Computed values

WO₃ in No. 62 was studied in HSE, where its calculated bandgap equals 2.60 eV. Experiment gives WO3 (phase not stated) a band gap of 2.8 eV (indirect, approximate). KInSb₄ in No. 43 was studied in HSE, where its calculated bandgap equals 0.53 eV. Cs₂NaAs₃O₉ in No. 14 was studied in DD-r2SCANH with spin-orbit coupling, where its calculated bandgap equals 7.58 eV. CsCuSiS4 in I4/mcm was studied in HSE, where its calculated bandgap equals 1.84 eV. Within HSE, NaHf(CN₂)N in No. 67 is found to have a calculated bandgap of 2.61 eV. Within HSE, Sn₂₃O₄₄ in No. 10 is found to have a calculated bandgap of 0.19 eV. Within HSE, Be5Te4S in I-4 is found to have a calculated bandgap of 2.77 eV. Within r2SCAN+U, Ag₂NiV₂O₇ in No. 15 is found to have a calculated bandgap of 2.34 eV. Within HSE, LaSn3SiP3S12 in P1 is found to have a calculated bandgap of 2.56 eV. Within r2SCANh, tetragonal Al₂S₃ is found to have a calculated bandgap of 2.65 eV. As measured, Al2S3 (α, P61) has a band gap of 4.1 eV (300 K). LiBO2 in I-42d was studied in DD-RSH-CAM, where its calculated bandgap equals 11.69 eV. Measurements on LiBO2 (P21/c) find an optical gap of 7.56 eV (vacuum-UV transmission cutoff). Within HSE06+D3, TlInSeS in R3m is found to have a calculated bandgap of 0.74 eV. Within HSE, Ag2InRhO4 in P-31m is found to have a calculated bandgap of 2.09 eV. Y2O3 in R-3c was studied in HSE, where its calculated bandgap equals 6.05 eV. Experimentally, Y2O3 (Ia-3) has a band gap of 5.6 eV (approximate value). Within HSE, Y2O2Se in P-3m1 is found to have a calculated bandgap of 3.20 eV. GaAl4N5 in R3m was studied in HSE, where its calculated bandgap equals 3.86 eV. Within HSE, ordered Cd₀.₂₅Zn₀.₇₅O in No. 115 is found to have a calculated bandgap of 1.68 eV. In the lab, Cd0.25Zn0.75O (alloy, P63mc) shows a band gap of 2.46 eV (film, near-band-edge luminescence). Pb2Al2O5 in Pbcn was studied in HSE, where its calculated bandgap equals 4.10 eV. Within HSE, kyawthuite (BiSbO₄) is found to have a calculated bandgap of 4.29 eV. Within DD-RSH-CAM with spin-orbit coupling, SrPbHf₂O₆ in No. 31 is found to have a calculated bandgap of 4.91 eV. ScIn(OCN)₂(OH)₄ in No. 1 was studied in HSE, where its calculated bandgap equals 6.33 eV. Na4(CN)2(CN2) in I-42d was studied in HSE, where its calculated bandgap equals 4.91 eV. FeB₄ in No. 137 was studied in HSE, where its calculated bandgap equals 2.41 eV. In the lab, FeB4 (Pnnm) shows a band gap of 0 eV (a metal, no gap). CsSr₂I₅ in No. 140 was studied in HSE, where its calculated bandgap equals 4.48 eV. Within HSE, TiTa₂W₃RuOs₂Sn in No. 129 is found to have a calculated bandgap of 0.00 eV. Within HSE, Fe₂VAl in No. 216 is found to have a calculated bandgap of 0.00 eV. KNbTe₂ in No. 194 was studied in HSE, where its calculated bandgap equals 0.90 eV. Within HSE, AgIr2S4 in C2/m is found to have a calculated bandgap of 1.51 eV. CdMnS₂ in No. 156 was studied in HSE, where its calculated bandgap equals 2.73 eV. When Mn0.5Cd0.5S (alloy) is measured, the optical gap is 2.24 eV (powder, direct-gap plot, (αhν)^2, diffuse reflectance Tauc plot). Within r2SCAN+U, CoAl(BO₃)₂ in No. 148 is found to have a calculated bandgap of 2.76 eV. Within HSE, InMoTe2Br in Pca21 is found to have a calculated bandgap of 1.55 eV. Within HSE, Si₃(BO₃)₄ in No. 219 is found to have a calculated bandgap of 8.07 eV.